Calculated properties

According to DFT-PBE, Ga5AlSbP5 (Cm, monoclinic) has a D_calc of 4.061 g cm⁻³, an average nearest-neighbor distance ⟨dNN⟩ of 2.401 Å, a lattice parameter a of 20.64 Å, a b-axis lattice constant of 3.978 Å, a cell parameter along the c axis of 6.888 Å and a β angle of the conventional unit cell of 109.4 °.

In the lab, PbF2 (Fm-3m) shows a band gap of 5.84 eV (298 K, reflectance). According to DFT (LDA), PbF2 (Fm-3m) has a calculated band gap of 4.3 eV.

At the DFT-PBE level, a (100) slab of ordered Ge0.5Si0.5O2 (P-42_1m, tetragonal) (6.5 Å film) shows an E_vac − E_VBM of 8.5 eV.

According to revPBE, AgAl6 (R-3, rhombohedral) has a calculated band gap of 0.0 eV.

According to rSCAN, a neutral Si-on-W antisite in WMo2Si6 (C222) (36-atom cell, from the pure elements) (remark: doubtful: it includes the strain energy of another functional's geometry) has a formation energy of 5.1 eV.

According to DFT-PBE, a nanosheet of Hf2SnS5O has an effective mass of electrons of 0.39 m₀.

According to DFT-PBE, Ge_{Ga} (next to 4 N) in Ga2AlN2P (P3m1, trigonal) (6.25% Ge) has a density of states within about 0.4 eV of the Fermi energy of 0.085 states/eV per atom.

According to DFT-PBE, In5P2As2Sb (Imm2, orthorhombic) has a compression modulus of 49 GPa.

According to GFN1-xTB (tight binding), a neutral Ti vacancy in TiPtSe4 (P-3m1) (36-atom cell) has a density of states within about 0.4 eV of the Fermi energy of 0.806 states/eV per atom.

According to MACE-MPA-0+D3(BJ) (machine-learned potential), Ba4HfSnPb2O12 (I4/mmm, tetragonal) has an atomic volume of 15 A^3/atom.

At the DFT-PBE level, ordered Ta0.5Nb0.5C (C2/m, monoclinic) shows a minimum interatomic distance of 2.209 Å.

Experiment gives undoped ZnS (6H, P63mc) a band gap of 3.84 eV. According to HSE06+D3(BJ), Ag substituting for Zn (site 2 of 3) in 6H-ZnS (P63mc) (1 in 18) has a calculated width of the largest electronic gap close to EF of 2.960 eV and a calculated HOMO-LUMO gap of 0.000 eV.

At the DFT-PBE level, a (100) slab of ordered InP0.5As0.5 (Pmn2_1, orthorhombic) (8.6 Å film) shows an average nearest-neighbor distance ⟨dNN⟩ of 2.580 Å, a film thickness t from the outermost nuclear positions of 7.105 Å and a minimum interatomic distance of 2.546 Å.

At the DFT-PBEsol level, neutral v_{N} (site 2 of 2) in Hf2NbN3 (Immm, orthorhombic) (30-atom cell, from the pure elements) shows a formation energy of 3.1 eV.

According to HSE06@PBE, a (001) slab of Pb3SSe2 (Immm, orthorhombic) (19.6 Å film) (remark: doubtful: the step to a band edge, which was taken from another method's bands, may not hold here) has an EA of 4.1 eV.

According to DFT-r2SCAN, the (11-20) surface of Ti2GaAs3 (P-6m2) (3.6 Å film) has a density of states within about 0.2 eV of the Fermi energy of 0.962 states/eV per atom.

According to DFT-PBE, the (001) surface of W2GeSi3 (Imma) (8.0 Å film) has a surface formation energy of 2.0 J m⁻².

At the DFT-PBE level, a (11-20) slab of PbSiGe2 (P3m1, trigonal) (10.6 Å film) shows a density of states within about 0.2 eV of the Fermi energy of 0.339 states/eV per atom.

At the DFT (LDA) level, a (11-20) slab of ordered Ge0.25Si0.75 (R3m, rhombohedral) (5.8 Å film, hydrogen-capped) shows an EA of 3.5 eV.

According to DFT-PBE, the (10-10) surface of wurtzite InAs (P63mc) (3.8 Å film) has an average nearest-neighbor distance ⟨dNN⟩ of 2.642 Å, a film thickness t from the outermost nuclear positions of 2.055 Å and a minimum interatomic distance of 2.642 Å.

In experiments on GaTe (C2/m), the formation enthalpy is -78 kJ/mol (298 K, calorimetry). At the DFT (LDA) level, monoclinic GaTe (C2/m) (remark: doubtful: it includes the strain energy of another functional's geometry) shows an E_form of -0.3 eV/atom.

At the DFT-PBE level, neutral S_{Hf} in a sheet of hafnium disulfide (HfS2) (36-atom cell) (remark: doubtful) shows an E_vac − E_VBM of 6.4 eV.

At the r²SCAN+SOC level, Ti3MoSi2C6 (C2, monoclinic) (remark: doubtful: the average over energy may be far from the value at the Fermi level itself, and can even change the other way) shows a density of states within about 0.4 eV of the Fermi energy of 0.433 states/eV per atom.

At the HSE06@PBE level, Zn2SnSiN4 (Pc) shows a calculated band gap of 2.9 eV.